Computed values

When Nb3Pd (Pm-3n, No. 223) is calculated with optPBE-vdW, the lowest Γ-point phonon frequency excluding acoustic modes (imaginary reported as negative) is 75.11 cm⁻¹.
We ran hybrid DFT (HSE06) on Mg2PtAuSb2 (P-4m2) and found that its N(E) within ~0.4 eV of EF is 0.264 states/eV per atom.
When WRh2Al (P4/mmm, No. 123) is calculated with DFT (r2SCAN), the N(E) within ~0.2 eV of EF is 0.272 states/eV per atom and the avg. Fermi velocity vF is 6.723 10⁵ m/s.
When Y2GeBr2 (R-3m, No. 166) is calculated with r²SCAN+D3(BJ), the harmonic mean of the directional hole effective masses is 0.552 m_0.
When V3Mo5 (P4/mmm, No. 123) (pressure: 8 GPa) is calculated with DFT-PBEsol (remark: doubtful: the average over energy may be far from the value at the Fermi level itself, and can even change the other way), the N(E) within ~0.2 eV of EF is 0.545 states/eV per atom.
When Li3CuCl4 (R3m, No. 160) is calculated with DFT-PBEsol, the bulk modulus B is 32 GPa.
We ran PET-OMat-S (machine-learned potential) on HfPb2GeO8 (Cmm2, No. 35) (remark: without LO-TO splitting) and found that its highest optical phonon frequency at Γ is 704 cm⁻¹.
We ran PET-OMAD-S (machine-learned potential) on Zr3VC2N2 (P-6m2, No. 187) (remark: without LO-TO splitting) and found that its highest optical phonon frequency at Γ is 630 cm⁻¹.
We ran DFT-PBEsol on ZrTaNb4N6 (P-6m2, No. 187) and found that its formation energy from the elements is -1.39 eV per atom.
We ran DFT (LDA) on MnIrCoGe (F-43m, No. 216) (pressure: 6 GPa) and found that its volume is 12.2 Å³ per atom.
We ran hybrid DFT (HSE06) on ZrRhPtIn (I-4m2, No. 119) and found that its theoretical band-gap energy is 0.00 eV.
When ZnS (P63mc, No. 186) (-0.5% [1-100] uniaxial strain) is calculated with hybrid DFT (HSE06), the volume is 19.9 Å³ per atom. In the lab, unstrained ZnS (16-layer polytype, P63mc) shows a volume of 19.78 Å³/atom (diffraction).